{"formula": "monoclinic MgZn3O4", "sg": "Cm", "case": "(001) plane strained biaxially by +4.5%, remaining dimensions unchanged", "xc": "GGA-PBE", "calculated smallest valence-to-conduction band gap at the same k-point [eV]": 1.014, "experiment": "MgZn3O4 (alloy, P63mc): band gap = 3.83 eV (film, optical absorption)"}
{"formula": "monoclinic Ge3Sn", "sg": "C2/m", "xc": "GGA-PBE", "V/N [Å^3/atom]": 26.9}